Relaxed structures from a DFT study of Fe on Ti's site in TiO2 (P42/mnm)

They can include metastable forms and reference structures, such as a clean host or a free molecule. Learned potentials proposed many of the starting structures, and made any amorphous part.

A periodic cell (FeO52Ti25, charge +4, net moment 4 μB), relaxed in HSE06 with forces of up to 0.21 eV/Å left:
78
Lattice="9.1927 0 -2.9531 0 4.5963 -8.8593 4.5963 9.1927 0" pbc="T T T"
Fe 13.477 13.701 -11.618
O 8.266 5.488 -10.384
Ti 6.772 7.022 -10.332
O 10.116 8.215 -10.349
O 8.37 10.016 -10.33
O 10.064 12.89 -10.341
Ti 11.409 11.426 -10.21
Ti 4.603 4.696 -8.871
O 5.995 6.005 -8.86
O 10.632 6.018 -8.871
O 3.112 7.725 -8.876
O 7.811 7.751 -8.875
Ti 4.519 9.29 -8.891
O 5.987 10.637 -8.918
O 7.831 12.35 -8.873
Ti 9.319 4.625 -8.777
Ti 9.233 8.995 -8.804
O 10.585 10.579 -8.82
O 12.333 12.378 -8.848
Ti 7 11.425 -7.48
O 0.733 3.743 -7.439
O 5.481 3.737 -7.366
O 3.662 5.504 -7.418
O 8.294 5.478 -7.377
O 5.487 8.306 -7.414
O 10.098 8.271 -7.352
O 3.689 10.065 -7.383
O 8.288 10.056 -7.406
O 12.872 10.122 -7.403
Ti 11.433 11.622 -7.381
Ti 6.879 6.84 -7.343
Ti 11.505 6.875 -7.256
Ti 2.494 7.024 -7.198
O 3.156 3.218 -5.965
Ti 4.739 9.2 -5.998
O 5.989 10.619 -5.954
O 7.803 3.159 -5.875
Ti 4.553 4.536 -5.881
Ti 9.054 4.572 -5.866
O 5.987 6.035 -5.898
O 10.602 6.004 -5.883
O 7.765 7.789 -5.895
Ti 9.214 9.275 -5.859
O 10.585 10.597 -5.886
O 3.25 7.823 -5.839
Ti 2.268 2.25 -4.499
Ti 6.896 6.981 -4.462
O 8.275 10.091 -4.45
Ti 6.872 2.218 -4.366
O 10.087 3.647 -4.43
O 0.893 3.717 -4.448
O 5.482 3.74 -4.436
O 3.707 5.514 -4.428
O 8.306 5.464 -4.412
Ti 11.389 6.857 -4.413
O 10.075 8.3 -4.423
O 5.481 8.365 -4.386
O 12.836 9.99 -4.305
Ti 4.445 9.344 -3.11
O 1.396 1.456 -2.992
O 3.219 3.222 -3.029
Ti 9.263 4.477 -2.993
Ti 4.684 4.729 -3.001
O 5.964 1.431 -2.937
O 7.776 3.187 -2.945
O 10.609 5.987 -2.946
O 5.987 6.066 -2.902
O 3.224 7.795 -2.917
O 7.787 7.79 -2.934
O 12.376 7.804 -2.92
Ti 9.203 9.138 -2.922
Ti 2.455 2.431 -1.666
O 3.715 0.916 -1.489
O 5.461 3.728 -1.478
O 3.668 5.492 -1.473
Ti 7.154 6.691 -1.488
O 5.742 8.783 -1.1
O 1.343 0.697 -0.489

A periodic cell (FeO52Ti25, charge +2, net moment 4 μB), relaxed in HSE06 with forces of up to 0.12 eV/Å left:
78
Lattice="9.1927 0 -2.9531 0 4.5963 -8.8593 4.5963 9.1927 0" pbc="T T T"
O 8.326 5.443 -10.445
Ti 6.843 6.956 -10.357
O 10.096 8.28 -10.355
O 8.311 10.088 -10.335
Ti 11.468 11.485 -10.266
O 10.078 12.902 -10.342
Ti 4.628 4.613 -8.862
Ti 9.199 4.604 -8.873
O 1.29 5.882 -8.858
O 6.025 5.989 -8.871
O 10.604 6.007 -8.855
O 3.161 7.756 -8.86
O 7.81 7.765 -8.87
Ti 9.192 9.133 -8.853
O 6.008 10.581 -8.863
O 10.616 10.596 -8.857
O 7.799 12.373 -8.868
O 12.396 12.39 -8.863
Ti 4.565 9.2 -8.841
O 5.449 12.917 -7.488
O 5.491 3.705 -7.373
O 3.691 5.493 -7.399
O 8.306 5.478 -7.395
Ti 6.882 6.89 -7.386
O 5.488 8.292 -7.379
O 10.086 8.298 -7.382
O 3.705 10.071 -7.377
O 8.304 10.084 -7.396
O 12.911 10.082 -7.359
Ti 6.944 11.471 -7.443
Ti 11.467 6.868 -7.333
Ti 2.386 6.957 -7.281
Ti 11.504 11.464 -7.346
O 3.165 3.201 -5.93
O 7.81 3.172 -5.892
Ti 4.608 4.596 -5.92
Ti 9.151 4.572 -5.912
O 6.001 6.003 -5.906
O 10.606 6.005 -5.886
O 3.199 7.788 -5.89
O 7.79 7.787 -5.91
Ti 4.642 9.223 -5.897
Ti 9.193 9.195 -5.89
O 5.987 10.609 -5.925
O 10.621 10.59 -5.896
Ti 2.282 2.306 -4.494
O 0.889 3.71 -4.455
Ti 6.857 2.328 -4.387
O 5.49 3.705 -4.435
O 10.093 3.692 -4.418
O 3.708 5.491 -4.425
O 8.31 5.491 -4.434
Ti 6.919 6.91 -4.446
Ti 11.488 6.902 -4.436
O 5.496 8.309 -4.407
O 10.072 8.304 -4.419
O 8.294 10.092 -4.443
O 12.92 10.042 -4.322
O 1.404 1.413 -2.956
O 3.193 3.198 -2.974
O 7.784 3.203 -2.956
Ti 9.241 4.597 -2.967
Ti 4.626 4.685 -2.96
O 12.43 7.828 -2.951
Fe 13.707 9.113 -2.951
Ti 9.175 9.189 -2.953
O 5.982 1.42 -2.949
O 5.994 6.015 -2.948
O 10.627 6.028 -2.948
O 3.194 7.791 -2.941
O 7.766 7.802 -2.942
Ti 4.632 9.203 -2.935
Ti 2.382 2.365 -1.59
O 3.683 0.898 -1.456
O 5.488 3.697 -1.477
O 3.703 5.482 -1.471
Ti 6.955 6.847 -1.466
O 5.449 8.321 -1.373

A periodic cell (FeO52Ti25, charge +4, net moment 4 μB), relaxed in HSE06 with forces of up to 0.10 eV/Å left:
78
Lattice="9.1927 0 -2.9531 0 4.5963 -8.8593 4.5963 9.1927 0" pbc="T T T"
Fe 13.745 13.766 -11.784
O 8.322 5.462 -10.5
Ti 6.767 7.05 -10.349
O 10.101 8.251 -10.35
O 8.338 10.059 -10.333
Ti 11.484 11.504 -10.278
O 10.077 12.902 -10.342
Ti 4.605 4.642 -8.879
O 6.025 5.985 -8.88
O 10.598 5.991 -8.855
O 3.15 7.758 -8.866
O 7.811 7.764 -8.875
O 6.006 10.581 -8.873
O 10.615 10.596 -8.855
O 7.801 12.366 -8.875
O 12.388 12.416 -8.875
Ti 9.306 4.503 -8.779
O 1.269 5.86 -8.846
Ti 9.235 9.104 -8.834
Ti 4.524 9.251 -8.848
Ti 6.954 11.463 -7.452
O 5.436 12.923 -7.476
O 5.49 3.697 -7.375
O 3.699 5.487 -7.397
O 8.315 5.474 -7.398
Ti 6.907 6.856 -7.397
O 5.487 8.284 -7.392
O 10.094 8.289 -7.372
O 3.704 10.077 -7.378
O 8.31 10.076 -7.401
O 12.897 10.106 -7.392
Ti 11.437 11.518 -7.362
Ti 11.452 6.849 -7.311
Ti 2.413 6.941 -7.271
O 3.169 3.198 -5.928
O 7.8 3.182 -5.886
Ti 4.608 4.582 -5.913
Ti 9.098 4.621 -5.864
O 6 5.998 -5.909
O 10.601 6.007 -5.889
O 3.204 7.786 -5.889
O 7.788 7.79 -5.912
Ti 4.682 9.173 -5.946
Ti 9.197 9.207 -5.89
O 5.992 10.597 -5.93
O 10.614 10.585 -5.897
Ti 2.32 2.247 -4.491
Ti 6.876 2.317 -4.379
O 0.902 3.685 -4.426
O 5.488 3.71 -4.429
O 10.085 3.688 -4.423
O 3.702 5.496 -4.435
O 8.305 5.493 -4.421
Ti 11.498 6.949 -4.406
Ti 6.886 6.958 -4.441
O 5.484 8.316 -4.411
O 10.07 8.304 -4.416
O 8.291 10.088 -4.442
O 12.921 10.037 -4.333
O 3.19 3.193 -2.978
Ti 9.301 4.57 -2.966
Ti 4.607 4.712 -2.984
O 12.428 7.824 -2.955
Ti 4.507 9.31 -3.031
O 1.402 1.384 -2.942
O 5.975 1.423 -2.939
O 7.779 3.204 -2.948
O 5.989 6.02 -2.942
O 10.626 6.013 -2.943
O 3.207 7.8 -2.93
O 7.769 7.798 -2.941
Ti 9.202 9.181 -2.939
Ti 2.374 2.377 -1.596
O 3.671 0.89 -1.454
O 5.462 3.724 -1.476
O 3.69 5.496 -1.478
Ti 7.051 6.756 -1.482
O 5.466 8.287 -1.349

A periodic cell (FeO52Ti25, charge +4), relaxed in DD-RSH-CAM with forces of up to 0.15 eV/Å left:
78
Lattice="9.1927 0 -2.9531 0 4.5963 -8.8593 4.5963 9.1927 0" pbc="T T T"
O 8.307 5.503 -10.398
Ti 6.877 6.942 -10.331
O 10.107 8.233 -10.345
O 8.347 10.04 -10.331
Ti 11.472 11.444 -10.255
O 10.079 12.891 -10.331
Ti 9.258 4.61 -8.868
Ti 4.592 4.662 -8.871
O 6.003 6.002 -8.854
O 10.632 6.02 -8.86
O 3.092 7.693 -8.87
O 7.801 7.767 -8.856
Ti 4.568 9.229 -8.879
O 5.999 10.618 -8.892
O 7.819 12.363 -8.856
O 12.358 12.403 -8.855
Ti 9.211 9.093 -8.791
O 10.607 10.587 -8.846
Ti 6.835 11.578 -7.455
O 5.484 3.726 -7.365
O 3.691 5.514 -7.392
O 8.291 5.495 -7.371
Ti 6.888 6.856 -7.351
O 5.472 8.291 -7.383
O 10.092 8.285 -7.353
O 3.7 10.061 -7.379
O 8.307 10.055 -7.399
O 12.893 10.131 -7.382
Ti 11.431 11.573 -7.384
O 5.404 12.876 -7.384
Ti 11.476 6.863 -7.266
Ti 2.461 7.027 -7.187
O 3.171 3.222 -5.946
O 7.782 3.191 -5.898
Ti 4.572 4.586 -5.878
Ti 9.106 4.583 -5.905
O 5.993 6.016 -5.885
O 10.606 6.006 -5.871
O 7.767 7.795 -5.886
Ti 4.72 9.222 -5.944
Ti 9.156 9.264 -5.902
O 6.013 10.602 -5.935
O 10.573 10.62 -5.902
O 3.229 7.823 -5.834
Ti 2.289 2.303 -4.484
O 0.887 3.726 -4.457
Ti 6.864 2.257 -4.392
O 10.079 3.645 -4.426
O 5.474 3.729 -4.419
O 3.705 5.501 -4.406
O 8.309 5.472 -4.422
Ti 11.435 6.902 -4.383
Ti 6.898 6.954 -4.428
O 5.48 8.339 -4.393
O 10.078 8.299 -4.416
O 8.294 10.105 -4.436
O 12.789 10.062 -4.391
O 1.39 1.447 -3.022
O 3.191 3.189 -2.981
O 7.783 3.196 -2.954
Ti 9.269 4.507 -2.984
Ti 4.478 9.32 -3.04
O 5.974 1.418 -2.935
Ti 4.668 4.69 -2.95
O 10.612 5.991 -2.936
O 5.992 6.05 -2.898
O 3.219 7.79 -2.916
O 7.792 7.784 -2.933
O 12.398 7.789 -2.94
Fe 13.542 9.127 -2.89
Ti 9.22 9.15 -2.944
Ti 2.384 2.347 -1.63
O 3.723 0.906 -1.488
O 5.485 3.708 -1.462
O 3.689 5.47 -1.461
Ti 7.112 6.738 -1.463
O 5.611 8.692 -1.26
O 1.322 0.632 -0.524

A periodic cell (FeO52Ti25, charge +4, net moment 2 μB), relaxed in DD-RSH-CAM with forces of up to 0.19 eV/Å left:
78
Lattice="9.1927 0 -2.9531 0 4.5963 -8.8593 4.5963 9.1927 0" pbc="T T T"
Fe 13.502 13.578 -11.631
Ti 6.743 7.055 -10.327
O 10.104 8.192 -10.333
O 8.347 9.988 -10.322
O 10.066 12.883 -10.327
O 8.241 5.55 -10.234
Ti 11.419 11.415 -10.241
Ti 4.632 4.657 -8.891
O 6.002 6.003 -8.863
O 3.091 7.691 -8.871
O 7.786 7.77 -8.857
Ti 4.581 9.293 -8.89
O 5.972 10.66 -8.913
O 7.814 12.353 -8.885
O 12.348 12.392 -8.875
O 10.628 6.02 -8.848
Ti 9.197 9.077 -8.766
O 10.588 10.569 -8.816
Ti 9.385 4.567 -8.714
O 5.487 3.738 -7.371
O 3.675 5.497 -7.397
Ti 6.925 6.836 -7.362
O 5.479 8.31 -7.438
O 8.311 10.043 -7.396
O 3.696 10.057 -7.392
O 12.906 10.125 -7.435
Ti 6.895 11.586 -7.44
Ti 11.446 11.585 -7.388
O 0.89 3.698 -7.316
O 8.313 5.463 -7.346
O 10.095 8.278 -7.343
Ti 11.481 6.907 -7.241
Ti 2.481 7.035 -7.189
Ti 4.74 9.227 -6.027
O 6.034 10.594 -5.952
O 3.198 3.211 -5.942
O 7.77 3.177 -5.879
Ti 4.539 4.616 -5.945
O 6.001 6.022 -5.901
O 10.596 5.999 -5.897
O 7.777 7.774 -5.893
Ti 9.18 9.266 -5.901
O 10.577 10.616 -5.882
Ti 9.067 4.563 -5.841
O 3.243 7.828 -5.84
Ti 2.329 2.233 -4.483
Ti 6.934 6.91 -4.457
Ti 6.704 2.405 -4.4
O 10.08 3.621 -4.419
O 0.914 3.698 -4.387
O 5.462 3.771 -4.419
O 8.293 5.443 -4.398
O 3.7 5.537 -4.432
Ti 11.342 6.86 -4.368
O 5.498 8.331 -4.444
O 10.066 8.287 -4.419
O 12.784 10.044 -4.427
O 8.3 10.079 -4.431
Ti 4.543 9.28 -3.196
O 1.404 1.453 -3.037
O 3.226 3.207 -3.027
Ti 4.594 4.794 -2.974
O 5.986 1.417 -2.937
O 7.781 3.138 -2.938
Ti 9.284 4.443 -2.948
O 10.551 5.93 -2.928
O 5.973 6.08 -2.898
O 12.283 7.673 -2.931
O 3.224 7.825 -2.887
O 7.79 7.771 -2.928
Ti 9.201 9.148 -2.939
Ti 2.443 2.41 -1.649
O 3.748 0.915 -1.492
O 5.451 3.757 -1.486
O 3.648 5.469 -1.477
Ti 7.152 6.693 -1.481
O 5.713 8.865 -1.251
O 1.437 0.748 -0.601

A periodic cell (FeO52Ti25, charge +2), relaxed in DD-RSH-CAM:
78
Lattice="9.1927 0 -2.9531 0 4.5963 -8.8593 4.5963 9.1927 0" pbc="T T T"
O 8.324 5.485 -10.369
Ti 6.927 6.897 -10.342
O 10.088 8.301 -10.338
O 8.316 10.096 -10.333
Ti 11.525 11.547 -10.322
O 10.094 12.903 -10.329
Ti 9.185 4.606 -8.89
Fe 0.06 4.654 -8.853
O 1.297 5.889 -8.853
O 6.013 5.993 -8.855
O 3.145 7.745 -8.856
O 7.792 7.784 -8.856
Ti 9.2 9.215 -8.851
O 6.005 10.587 -8.853
O 10.613 10.607 -8.855
O 7.789 12.382 -8.854
O 12.396 12.396 -8.855
Ti 4.605 4.624 -8.849
O 10.597 5.999 -8.842
Ti 4.606 9.199 -8.847
O 0.885 3.721 -7.415
O 5.487 3.7 -7.369
O 3.702 5.491 -7.385
O 8.306 5.49 -7.383
Ti 6.893 6.903 -7.388
O 5.483 8.292 -7.375
O 10.086 8.302 -7.372
O 3.71 10.087 -7.379
O 8.309 10.09 -7.382
O 12.899 10.084 -7.375
Ti 6.886 11.526 -7.397
Ti 11.476 11.469 -7.36
Ti 2.326 6.913 -7.323
Ti 11.458 6.861 -7.334
O 3.178 3.194 -5.909
O 7.795 3.185 -5.892
Ti 4.617 4.595 -5.881
Ti 9.18 4.599 -5.908
O 6.005 6 -5.897
O 10.607 6.008 -5.889
O 3.179 7.776 -5.915
O 7.786 7.79 -5.899
Ti 4.593 9.208 -5.887
Ti 9.191 9.197 -5.901
O 5.992 10.603 -5.907
O 10.616 10.595 -5.894
O 8.324 0.887 -4.385
Ti 2.276 2.309 -4.449
Ti 6.952 2.282 -4.398
O 0.894 3.705 -4.43
O 5.483 3.707 -4.416
O 10.086 3.703 -4.417
O 3.705 5.486 -4.416
O 8.31 5.497 -4.427
Ti 6.908 6.902 -4.429
Ti 11.55 6.945 -4.396
O 5.487 8.302 -4.418
O 10.09 8.309 -4.414
O 8.303 10.091 -4.427
O 1.397 1.4 -2.956
Ti 9.197 9.208 -2.952
O 6.003 1.41 -2.942
O 3.173 3.178 -2.935
O 7.785 3.198 -2.947
Ti 4.631 4.614 -2.943
Ti 9.247 4.638 -2.941
O 5.999 6.006 -2.937
O 10.627 6.027 -2.944
O 3.199 7.795 -2.942
O 7.779 7.795 -2.943
O 12.436 7.842 -2.946
Ti 4.621 9.185 -2.918
O 3.701 0.894 -1.465
Ti 2.311 2.323 -1.516
O 5.483 3.699 -1.462
O 3.711 5.493 -1.461
Ti 6.891 6.918 -1.468
O 5.484 8.317 -1.433

A periodic cell (FeO52Ti25, charge +2, net moment 4 μB), relaxed in DD-RSH-CAM with forces of up to 0.15 eV/Å left:
78
Lattice="9.1927 0 -2.9531 0 4.5963 -8.8593 4.5963 9.1927 0" pbc="T T T"
Ti 6.899 6.938 -10.335
O 10.102 8.242 -10.335
O 8.343 10.046 -10.32
Ti 11.473 11.492 -10.296
O 10.075 12.91 -10.324
O 8.274 5.526 -10.249
Ti 4.642 4.654 -8.866
O 1.402 5.927 -8.858
O 3.19 7.782 -8.856
Ti 4.58 9.245 -8.882
O 6.024 10.6 -8.859
O 7.786 12.373 -8.86
O 12.388 12.399 -8.87
Ti 9.114 4.748 -8.77
O 5.982 6.025 -8.832
O 10.615 5.983 -8.843
O 7.793 7.791 -8.834
Ti 9.273 9.05 -8.835
O 10.607 10.59 -8.848
O 5.486 3.72 -7.378
O 3.675 5.492 -7.393
O 5.487 8.318 -7.377
O 10.11 8.273 -7.364
O 3.711 10.086 -7.386
O 8.337 10.053 -7.384
O 12.896 10.114 -7.408
Ti 7.059 11.378 -7.418
Ti 11.429 11.54 -7.396
O 0.909 3.676 -7.346
O 8.291 5.507 -7.338
Ti 6.848 6.937 -7.347
Ti 2.439 6.969 -7.283
O 3.19 3.189 -5.917
O 7.774 3.207 -5.91
Ti 4.59 4.588 -5.882
O 5.993 6.025 -5.893
O 10.615 5.995 -5.89
O 3.217 7.795 -5.882
O 7.777 7.79 -5.887
Ti 4.646 9.224 -5.945
O 6.008 10.612 -5.926
O 10.588 10.611 -5.917
Ti 9.14 4.541 -5.849
Ti 9.223 9.22 -5.837
Ti 2.21 2.36 -4.475
O 12.866 10.123 -4.491
Ti 6.898 2.282 -4.408
O 0.878 3.706 -4.407
O 5.485 3.724 -4.436
O 10.089 3.66 -4.409
O 3.718 5.492 -4.422
O 8.318 5.468 -4.405
Ti 11.496 6.889 -4.404
Ti 6.864 6.977 -4.434
O 5.485 8.332 -4.435
O 10.089 8.302 -4.409
O 8.316 10.074 -4.427
Ti 2.292 6.837 -4.348
O 3.203 3.199 -2.98
Ti 9.238 4.612 -2.973
Ti 4.687 4.651 -2.959
Ti 9.183 9.204 -2.954
Ti 4.515 9.316 -3.047
O 1.418 1.407 -2.946
O 6.006 1.414 -2.942
O 7.777 3.176 -2.946
O 6.015 6.011 -2.933
O 10.593 5.979 -2.935
O 12.361 7.743 -2.942
O 3.215 7.784 -2.917
O 7.794 7.782 -2.934
Fe 13.584 9.219 -2.94
Ti 2.414 2.385 -1.58
O 3.685 0.902 -1.455
O 5.49 3.716 -1.473
O 3.71 5.489 -1.472
Ti 7.056 6.778 -1.468
O 5.509 8.274 -1.496

A periodic cell (FeO52Ti25, charge +1, net moment 3 μB), relaxed in DD-RSH-CAM with forces of up to 0.26 eV/Å left:
78
Lattice="9.1927 0 -2.9531 0 4.5963 -8.8593 4.5963 9.1927 0" pbc="T T T"
O 8.32 5.471 -10.367
Ti 6.86 6.932 -10.348
O 10.088 8.309 -10.34
O 8.31 10.087 -10.336
Ti 11.489 11.503 -10.305
O 10.084 12.901 -10.339
Ti 4.607 4.594 -8.861
O 1.377 5.972 -8.856
O 6.023 5.996 -8.871
O 10.599 6 -8.852
O 3.159 7.751 -8.86
O 7.797 7.775 -8.868
Ti 9.21 9.172 -8.859
O 6.004 10.589 -8.859
O 10.611 10.606 -8.858
O 7.79 12.374 -8.861
O 12.389 12.382 -8.852
Ti 9.189 4.586 -8.841
Ti 4.578 9.192 -8.849
O 0.875 3.719 -7.414
O 5.49 3.705 -7.378
O 3.713 5.484 -7.385
O 8.306 5.483 -7.387
Ti 2.302 6.884 -7.351
Ti 6.898 6.898 -7.39
O 5.483 8.294 -7.384
O 10.084 8.305 -7.384
O 3.707 10.073 -7.383
O 8.306 10.082 -7.386
O 12.905 10.077 -7.377
Ti 6.928 11.456 -7.404
Ti 11.491 11.482 -7.357
O 3.178 3.192 -5.917
O 7.799 3.179 -5.894
Ti 4.606 4.608 -5.917
Ti 9.189 4.596 -5.898
O 6.009 6.005 -5.905
O 10.605 6.011 -5.899
O 3.188 7.777 -5.909
O 7.785 7.783 -5.908
Ti 4.603 9.195 -5.913
Ti 9.191 9.18 -5.894
O 5.994 10.61 -5.918
O 10.616 10.596 -5.895
Ti 2.305 2.304 -4.459
Ti 11.494 6.906 -4.45
Ti 6.866 2.333 -4.41
O 0.89 3.711 -4.434
O 5.486 3.707 -4.425
O 10.086 3.713 -4.428
O 3.709 5.483 -4.427
O 8.309 5.493 -4.427
Ti 2.301 6.893 -4.426
Ti 6.897 6.89 -4.424
O 5.489 8.304 -4.425
O 10.079 8.306 -4.427
O 8.303 10.084 -4.434
O 12.92 10.071 -4.397
O 1.406 1.406 -2.96
O 6.003 1.415 -2.952
O 3.183 3.183 -2.954
O 7.789 3.199 -2.953
Ti 4.586 4.619 -2.952
Ti 9.217 4.595 -2.961
O 10.63 6.033 -2.951
O 3.195 7.788 -2.957
O 12.413 7.815 -2.954
Ti 4.611 9.195 -2.968
Ti 9.185 9.194 -2.95
O 5.996 6.014 -2.944
O 7.772 7.792 -2.943
O 3.708 0.888 -1.473
Ti 2.307 2.289 -1.515
O 5.481 3.702 -1.475
O 3.705 5.478 -1.471
Ti 6.933 6.856 -1.465
O 5.474 8.319 -1.445
Fe 4.597 9.19 0

A periodic cell (FeO52Ti25, net moment 4 μB), relaxed in DD-RSH-CAM with forces of up to 0.11 eV/Å left:
78
Lattice="9.1927 0 -2.9531 0 4.5963 -8.8593 4.5963 9.1927 0" pbc="T T T"
O 8.313 5.476 -10.36
Ti 6.871 6.92 -10.349
O 10.085 8.306 -10.333
O 8.3 10.08 -10.331
Ti 11.5 11.498 -10.349
O 10.078 12.894 -10.338
Fe 0.002 4.597 -8.859
Ti 4.607 4.592 -8.862
Ti 9.194 4.592 -8.873
O 1.455 6.05 -8.858
O 6.016 5.999 -8.868
O 10.607 6.006 -8.863
O 3.209 7.803 -8.86
O 7.789 7.774 -8.866
Ti 9.22 9.19 -8.858
O 6.009 10.599 -8.857
O 7.794 12.379 -8.857
O 12.379 12.375 -8.863
Ti 4.588 9.188 -8.847
O 10.595 10.59 -8.843
O 0.88 3.713 -7.405
O 5.493 3.706 -7.379
O 3.721 5.491 -7.385
O 8.303 5.481 -7.395
Ti 2.296 6.888 -7.393
Ti 6.904 6.899 -7.389
O 5.493 8.303 -7.381
O 10.081 8.299 -7.379
O 3.71 10.076 -7.376
O 8.301 10.079 -7.38
O 12.908 10.082 -7.371
Ti 6.921 11.462 -7.385
Ti 11.494 11.482 -7.383
O 3.185 3.195 -5.912
O 7.79 3.177 -5.9
Ti 4.601 4.608 -5.915
Ti 9.201 4.607 -5.915
O 6.006 6.006 -5.904
O 10.595 5.996 -5.918
O 3.199 7.792 -5.894
O 7.787 7.782 -5.907
Ti 4.589 9.184 -5.897
Ti 9.196 9.18 -5.895
O 6.004 10.611 -5.911
O 10.609 10.593 -5.899
Ti 2.301 2.305 -4.43
Ti 6.874 2.326 -4.427
O 0.885 3.707 -4.442
O 5.492 3.71 -4.432
O 10.083 3.712 -4.435
O 3.713 5.49 -4.432
O 8.3 5.486 -4.431
Ti 2.302 6.893 -4.429
Ti 6.89 6.89 -4.425
Ti 11.498 6.898 -4.419
O 5.49 8.308 -4.416
O 10.072 8.298 -4.427
O 8.301 10.083 -4.432
O 12.913 10.076 -4.407
O 5.999 1.409 -2.954
O 3.198 3.199 -2.968
O 7.784 3.189 -2.954
Ti 4.575 4.598 -2.951
Ti 9.208 4.597 -2.964
O 10.584 5.985 -2.952
O 12.338 7.739 -2.954
O 1.414 1.414 -2.949
O 6.004 6.014 -2.945
O 3.186 7.783 -2.949
O 7.777 7.789 -2.944
Ti 4.604 9.194 -2.937
Ti 9.184 9.195 -2.949
O 3.715 0.894 -1.474
Ti 2.294 2.291 -1.464
O 5.493 3.709 -1.48
O 3.708 5.483 -1.479
Ti 6.924 6.863 -1.463
O 5.479 8.314 -1.452

A periodic cell (FeO52Ti25, charge -1, net moment 5 μB), relaxed in DD-RSH-CAM with forces of up to 0.14 eV/Å left:
78
Lattice="9.1927 0 -2.9531 0 4.5963 -8.8593 4.5963 9.1927 0" pbc="T T T"
O 8.285 5.505 -10.279
Ti 6.941 6.852 -10.339
O 10.084 8.3 -10.332
O 8.309 10.073 -10.337
Ti 11.508 11.495 -10.347
O 10.082 12.898 -10.33
Fe 0.002 4.596 -8.859
Ti 4.602 4.613 -8.856
Ti 9.198 4.587 -8.865
O 1.437 6.029 -8.858
O 5.994 6.008 -8.85
O 10.605 6.006 -8.856
O 3.201 7.796 -8.859
O 7.781 7.791 -8.851
Ti 4.603 9.176 -8.866
Ti 9.187 9.213 -8.865
O 6.003 10.613 -8.858
O 10.596 10.599 -8.855
O 7.776 12.387 -8.859
O 12.378 12.38 -8.859
O 5.485 3.707 -7.388
O 3.707 5.487 -7.38
O 8.304 5.488 -7.373
Ti 2.29 6.889 -7.387
Ti 6.91 6.898 -7.388
O 5.49 8.306 -7.384
O 10.085 8.3 -7.379
O 3.709 10.085 -7.381
O 8.308 10.076 -7.379
O 12.901 10.084 -7.392
Ti 6.866 11.523 -7.379
Ti 11.482 11.494 -7.383
O 0.912 3.685 -7.326
O 3.202 3.183 -5.897
O 7.779 3.196 -5.917
Ti 4.602 4.595 -5.891
Ti 9.2 4.595 -5.907
O 6.008 6.006 -5.905
O 10.6 6 -5.91
O 3.194 7.788 -5.902
O 7.785 7.783 -5.906
Ti 4.593 9.194 -5.905
Ti 9.192 9.193 -5.921
O 6.015 10.592 -5.895
O 10.592 10.605 -5.915
O 12.882 10.103 -4.486
Ti 2.312 2.294 -4.429
Ti 6.928 2.264 -4.432
O 0.892 3.704 -4.42
O 5.485 3.712 -4.432
O 10.085 3.703 -4.431
O 3.709 5.488 -4.433
O 8.304 5.482 -4.427
Ti 2.301 6.894 -4.429
Ti 6.884 6.89 -4.425
Ti 11.504 6.899 -4.424
O 5.489 8.3 -4.438
O 10.086 8.301 -4.431
O 8.309 10.081 -4.423
O 1.415 1.409 -2.952
O 6.018 1.402 -2.952
O 3.197 3.189 -2.956
O 7.791 3.175 -2.954
O 6.012 5.997 -2.96
O 10.593 5.992 -2.953
O 3.188 7.782 -2.956
O 7.8 7.78 -2.961
O 12.357 7.759 -2.953
Ti 9.191 9.176 -2.956
Ti 4.606 4.575 -2.946
Ti 9.191 4.612 -2.946
Ti 4.596 9.201 -2.947
O 3.712 0.89 -1.481
Ti 2.285 2.294 -1.465
O 5.485 3.715 -1.475
O 3.709 5.488 -1.479
Ti 6.853 6.935 -1.473
O 5.509 8.283 -1.532

A periodic cell (FeO52Ti25, charge -2, net moment 4 μB), relaxed in DD-RSH-CAM with forces of up to 0.18 eV/Å left:
78
Lattice="9.1927 0 -2.9531 0 4.5963 -8.8593 4.5963 9.1927 0" pbc="T T T"
Ti 11.505 11.486 -10.36
Ti 6.926 6.859 -10.341
O 10.085 8.293 -10.326
O 8.309 10.064 -10.339
O 10.081 12.899 -10.325
O 8.244 5.547 -10.191
Fe 0.002 4.596 -8.859
Ti 4.603 4.609 -8.853
Ti 9.194 4.589 -8.928
O 10.611 6.01 -8.856
O 1.465 6.051 -8.857
O 3.213 7.811 -8.856
Ti 9.19 9.206 -8.872
O 6.003 10.616 -8.855
O 10.586 10.594 -8.856
O 7.778 12.39 -8.859
O 12.368 12.377 -8.865
O 5.974 6.026 -8.84
O 7.765 7.807 -8.84
Ti 4.611 9.184 -8.839
O 5.48 3.714 -7.394
O 3.703 5.486 -7.375
O 8.301 5.494 -7.358
Ti 2.287 6.891 -7.393
Ti 6.918 6.892 -7.384
O 5.49 8.313 -7.387
O 10.087 8.296 -7.378
O 3.708 10.091 -7.382
O 8.309 10.071 -7.378
O 12.898 10.093 -7.411
Ti 6.873 11.516 -7.37
Ti 11.5 11.479 -7.393
O 0.953 3.645 -7.237
O 3.222 3.17 -5.883
O 7.76 3.213 -5.931
Ti 4.603 4.589 -5.892
Ti 9.196 4.602 -5.939
O 6.005 6.004 -5.906
O 10.595 5.996 -5.915
O 3.199 7.793 -5.897
O 7.788 7.784 -5.905
Ti 4.597 9.187 -5.873
Ti 9.193 9.199 -5.92
O 6.034 10.576 -5.881
O 10.572 10.618 -5.928
O 12.84 10.144 -4.575
O 5.493 8.294 -4.453
Ti 2.294 2.309 -4.42
Ti 6.922 2.271 -4.442
O 0.895 3.696 -4.4
O 5.484 3.718 -4.433
O 10.086 3.697 -4.429
O 3.707 5.492 -4.433
O 8.303 5.475 -4.425
Ti 2.302 6.893 -4.43
Ti 6.876 6.897 -4.428
Ti 11.506 6.896 -4.418
O 10.09 8.303 -4.437
O 8.314 10.075 -4.417
O 6.016 1.398 -2.953
O 3.207 3.194 -2.955
O 7.79 3.172 -2.956
Ti 9.181 4.603 -2.972
O 6.028 5.981 -2.971
O 10.58 5.977 -2.955
O 12.329 7.737 -2.954
O 3.183 7.778 -2.956
O 7.82 7.762 -2.972
Ti 9.189 9.179 -2.958
O 1.425 1.411 -2.947
Ti 4.605 4.582 -2.938
Ti 4.601 9.198 -2.883
O 5.55 8.241 -1.62
O 3.713 0.89 -1.486
Ti 2.288 2.303 -1.453
O 5.484 3.724 -1.473
O 3.708 5.496 -1.486
Ti 6.867 6.927 -1.471
